* antifluorite potassium telluride: PET-MAD-S 1.6+D3(BJ) (machine-learned potential) volume 44 Å^3/atom [measured: volume = 46.50 Å³/atom (diffraction)]
* Ni2In3 (0001) in No. 164, film 15.8 angstroms in thickness: DFT (LDA) work function 4.5 eV